First-principles data

PBEsol predicts that AgCd₂AlSe₄ (space group Cm) (+3% axial strain along [100] at fixed cross-section) has an energy relative to the unstrained structure of 5.175 meV per atom and an applied uniaxial stress (σ > 0 for tension) of 2.213 GPa.

PBEsol predicts that KNaLiNiO₂ (space group I-4m2) has a magnetization M of 0.17 μB per atom.

HSE06 predicts that B2 PbTe has a volume per atom of 31.3 Å^3/atom. In the lab, PbTe (Fm-3m) shows a volume of 33.61 Å³/atom (298 K, diffraction).

MACE-MPA-0 (machine-learned potential) predicts that Rb₂Ga₂As₂O (space group C2/m) (remark: without LO-TO splitting) has a top zone-centre optical mode of 582 cm-1.